Q: What does GGA-PBE give for Tl2Te3 (dithallium tritelluride) (No. 9)?
A: The E_f is -0.17 eV per atom.
Measurements on Tl2Te3 (C2/c) find a formation enthalpy of -90.2 kJ/mol (at 298 K, by electromotive force measurements).

Q: What does HSEsol give for B2 HfRh?
A: The average volume per atom is 16.9 Å3/atom.
In experiments on HfRh (Pm-3m), the volume is 16.80 Å³/atom (diffraction).